Computed values

Within PBE+D3(BJ), a 2D form of manganese bismuth telluride MnBi2Te4 (parallel bilayer, Te-on-Te stacking) is found to have a unit cell dimension a of 4.248 angstrom, a nearest-neighbor distance averaged over all atoms of 2.961 angstrom, a separation of the outermost nuclei along the surface normal of 25.42 angstrom and a center-to-center interlayer distance of 14.58 angstrom.
Within PBE+D3(BJ), a 2D form of zirconium sulfide ZrS2 (parallel bilayer, S-on-S stacking) is found to have a unit cell dimension a of 3.638 angstrom, a nearest-neighbor distance averaged over all atoms of 2.557 angstrom, a separation of the outermost nuclei along the surface normal of 9.190 angstrom and a center-to-center interlayer distance of 6.271 angstrom.
A sheet of FeBr2 (two layers, parallel, Br over Br) was studied in rev-vdW-DF2, where its unit cell dimension a equals 3.666 angstrom, its nearest-neighbor distance averaged over all atoms equals 2.601 angstrom, its separation of the outermost nuclei along the surface normal equals 9.800 angstrom and its center-to-center interlayer distance equals 6.775 angstrom.
A 2D form of titanium selenide TiSe2 (180°-twisted bilayer, Se-on-Se stacking) was studied in PBE+D3(BJ), where its unit cell dimension a equals 3.443 angstrom, its nearest-neighbor distance averaged over all atoms equals 2.565 angstrom, its separation of the outermost nuclei along the surface normal equals 9.977 angstrom and its center-to-center interlayer distance equals 6.725 angstrom.
Within rev-vdW-DF2, a 2D form of Bi1 Ge1 Sb1 Te4 (parallel-stacked bilayer, Te on top of Ge) is found to have a unit cell dimension a of 4.277 angstrom, a nearest-neighbor distance averaged over all atoms of 3.004 angstrom, a separation of the outermost nuclei along the surface normal of 25.57 angstrom and a center-to-center interlayer distance of 14.35 angstrom.
Within rev-vdW-DF2, a 2D form of Bi1 S4 Sb1 Sn1 (parallel-stacked bilayer, S on top of Sb) is found to have a unit cell dimension a of 3.997 angstrom, a nearest-neighbor distance averaged over all atoms of 2.784 angstrom, a separation of the outermost nuclei along the surface normal of 22.87 angstrom and a center-to-center interlayer distance of 12.86 angstrom.
Within PBE+D3(BJ), a sheet of InBiPBr (two layers, parallel, Bi over Br) is found to have a unit cell dimension a of 3.990 angstrom, a nearest-neighbor distance averaged over all atoms of 2.831 angstrom, a separation of the outermost nuclei along the surface normal of 13.75 angstrom and a center-to-center interlayer distance of 8.688 angstrom.
A 2D form of ordered In0.5Ga0.5S (double layer, 180° relative rotation, S facing a hollow of the other layer) was studied in PBE+D3(BJ), where its unit cell dimension a equals 3.724 angstrom, its nearest-neighbor distance averaged over all atoms equals 2.443 angstrom, its separation of the outermost nuclei along the surface normal equals 12.82 angstrom and its center-to-center interlayer distance equals 7.880 angstrom.
orthorhombic Ag5CuSn2 intermetallic [Pmm2, orthorhombic] was studied in DFT-PBE, where its unit cell dimension a equals 4.784 angstrom, its length of lattice vector b equals 5.939 angstrom, its unit-cell parameter c equals 5.259 angstrom, its ρ_calc equals 9.338 g/cm³, its nearest-neighbor distance averaged over all atoms equals 2.922 angstrom and its avg. distance from Sn to its 12 NNs equals 2.988 angstrom.
Within r²SCAN+D3(BJ), monoclinic zirconium chloride ZrCl4 [P2/c, monoclinic] is found to have a unit cell dimension a of 6.311 angstrom, a length of lattice vector b of 7.352 angstrom, a unit-cell parameter c of 6.220 angstrom, a ρ_calc of 2.837 g/cm³, a nearest-neighbor distance averaged over all atoms of 2.393 angstrom and a ∠(a, c) of the conventional cell of 109.1 °. Experimentally, it has a = 6.361, b = 7.407, c = 6.256 Å (X-ray diffraction, on the paper's own axes) and a density of 2.8 g/cm³ (monoclinic).
A 2D form of C (2L, θ = 0°, C-over-hollow registry) was studied in rev-vdW-DF2, where its unit cell dimension a equals 2.468 angstrom, its nearest-neighbor distance averaged over all atoms equals 1.425 angstrom, its separation of the outermost nuclei along the surface normal equals 3.364 angstrom and its center-to-center interlayer distance equals 3.364 angstrom.
SiC [P-6m2] was studied in rev-vdW-DF2, where its unit cell dimension a equals 3.099 angstrom, its unit-cell parameter c equals 6.634 angstrom, its ρ_calc equals 2.413 g/cm³, its nearest-neighbor distance averaged over all atoms equals 1.789 angstrom and its avg. distance from Si to its 3 NNs equals 1.789 angstrom. In experiments on SiC (trigonal), the density is 3217 kg/m³ (293 K).
2H-CuScO2 [P63/mmc] was studied in DFT-PBEsol, where its unit cell dimension a equals 3.201 angstrom, its unit-cell parameter c equals 11.30 angstrom, its ρ_calc equals 4.653 g/cm³, its nearest-neighbor distance averaged over all atoms equals 1.888 angstrom and its avg. distance from Sc to its 6 NNs equals 2.106 angstrom. In experiments on it, a = 3.216, c = 11.407 Å (100 K, diffraction).
A 2D form of vanadium sulfide VS2 (180°-twisted bilayer, S-on-S stacking) was studied in PBE+D3(BJ), where its unit cell dimension a equals 3.133 angstrom, its nearest-neighbor distance averaged over all atoms equals 2.333 angstrom, its separation of the outermost nuclei along the surface normal equals 9.193 angstrom and its center-to-center interlayer distance equals 6.233 angstrom.
A 2D form of tin zinc telluride SnZnTe2 (double layer, 180° relative rotation, Te facing a hollow of the other layer) was studied in r²SCAN+D3(BJ), where its unit cell dimension a equals 4.276 angstrom, its nearest-neighbor distance averaged over all atoms equals 2.706 angstrom, its separation of the outermost nuclei along the surface normal equals 13.36 angstrom and its center-to-center interlayer distance equals 8.317 angstrom.
Within r²SCAN+D3(BJ), a 2D form of lead mercury telluride PbHgTe2 is found to have a unit cell dimension a of 4.551 angstrom, a nearest-neighbor distance averaged over all atoms of 2.889 angstrom and a separation of the outermost nuclei along the surface normal of 5.368 angstrom.